Computed values

At the PET-OMAD-S (machine-learned potential) level, β-WB (remark: without LO-TO splitting) shows a top optical phonon of 637 cm-1. At the DFT-r2SCAN level, Al$_2$Ga$_2$PAs$_3$ [#42] (remark: without LO-TO splitting) shows a top optical phonon of 416 cm-1. At the DFT-r2SCAN level, InYO$_3$ [#33] (remark: without LO-TO splitting) shows a top optical phonon of 600 cm-1. Experiment gives InYO3 (P63cm) a highest zone-centre phonon of 611 cm⁻¹ (powder, 295 K, Raman). According to DFT-r2SCAN, SnCu$_2$Au$_2$ [#107] (remark: without LO-TO splitting) has a top optical phonon of 156 cm-1. According to DFT (LDA), Co2FeSi [Fm-3m] (remark: without LO-TO splitting) has a top optical phonon of 338 cm-1. According to DFT (LDA), CdAs$_2$ [#98] (-0.75% uniaxial strain parallel to [110]) (remark: without LO-TO splitting) has a top optical phonon of 258 cm-1. According to DFT-HSE06, Au$_7$Fe [#225] (remark: not the ground state; without LO-TO splitting) has a top optical phonon of 153 cm-1. According to DFT-HSE06, Zn$_3$Cd$_3$SeTe$_5$ [#156] (remark: without LO-TO splitting) has a top optical phonon of 218 cm-1.